| Crystal | Space group | Case | measured | Theory | Remark | Result |
|---|---|---|---|---|---|---|
| Cs$_{2}$PdF$_{3}$Cl | Amm2, No. 38 | - | - | EV93 | - | calculated band gap E$_{g}$ 2.0 eV |
| KHI2 | I4/mcm | - | - | DFT-PBEsol | without LO-TO splitting | maximum zone-center phonon frequency (no LO-TO splitting) 896 cm-1 |
| Au2HgTe2 | Pmmn | - | - | DFT-HSE06 | - | ΔH$_{f}$ 0.0 eV atom⁻¹ |
| ScNi$_{4}$Au | F-43m, No. 216 | +3.6% [111] uniaxial strain | - | r2SCAN+SOC | - | calculated band gap E$_{g}$ 0.0 eV |
| ZnNi$_{2}$Sb | Fm-3m, No. 225 | - | - | DFT (LDA) | - | softest optical mode frequency at q = 0 (negative if unstable) 135.5 cm-1 |
| Cu$_{3}$InAl$_{2}$ | P4/mmm, No. 123 | - | - | optB88-vdW | doubtful: it relaxed to a cell whose proportions differ from the given one's by over 8% | near-Fermi-level density of states (DOS, window half-width ≈ 0.2 eV) 0.325 states/eV per atom |
| Hg$_{4}$CdSe$_{4}$Te | Imm2, No. 44 | - | - | Stillinger-Weber (force field) | - | softest optical mode frequency at q = 0 (negative if unstable) 35.08 cm-1 |
| Ga$_{4}$GeSb$_{2}$Te | I-42m, No. 121 | - | - | PET-MAD-S 1.6 (machine-learned potential) | - | C44 38.71 GPa; VRH Poisson's ratio 0.256; polycrystalline longitudinal sound velocity 4.055 km/s; speed of sound (shear waves, polycrystal) 2.324 km/s; Debye temperature from elastic constants 254.0 K |
| Zr$_{2}$AlSi$_{2}$ | Immm, No. 71 | - | - | DFT-r2SCAN | - | electron-phonon coupling constant λ 0.377; 300 K electron mean free path 7.593 nm |
| zinc-blende InP | F-43m | -2% biaxial strain in the (110) plane | unstrained InP (zinc blende, F-43m): highest zone-centre phonon 305 cm⁻¹ (single crystal, 300 K, Raman scattering) | CHGNet 0.3.0 (machine-learned potential) | without LO-TO splitting | maximum zone-center phonon frequency (no LO-TO splitting) 218 cm-1 |
| double perovskite Ca$_{2}$LaTaO$_{6}$ | - | - | - | MACE-MPA-0+D3(BJ) (machine-learned potential) | - | V/N 14 Å^3/atom |
| AlSeF | C2/m, No. 12 | - | - | r2SCAN+D3(BJ) | doubtful | softest optical mode frequency at q = 0 (negative if unstable) -62.39 cm-1 |